## LiSr3SbO6 in R-3c
a hybrid's calculation of manganese's light (HSE06 ΔSCF on r2SCAN+U's structure, scaled to measurement) results
energy of Mn⁴⁺'s ²E line: 1.81 eV

## NaSr3SbO6 in R-3c
a hybrid's calculation of manganese's light (HSE06 ΔSCF on r2SCAN+U's structure, scaled to measurement) results
energy of Mn⁴⁺'s ²E line: 1.84 eV

## langasite-type STGS
a hybrid's calculation of manganese's light (HSE06 ΔSCF on r2SCAN+U's structure, scaled to measurement) results
energy of Mn⁴⁺'s ²E line: 1.87 eV

## KSr5TaO8 (potassium strontium tantalum oxide) in Immm
a hybrid's calculation of manganese's light (HSE06 ΔSCF on r2SCAN+U's structure, scaled to measurement) results
energy of Mn⁴⁺'s ²E line: 1.91 eV

## NaAl(CO3)(OH)2 in Imma
a hybrid's calculation of manganese's light (HSE06 ΔSCF on r2SCAN+U's structure, scaled to measurement) results
energy of Mn⁴⁺'s ²E line: 1.85 eV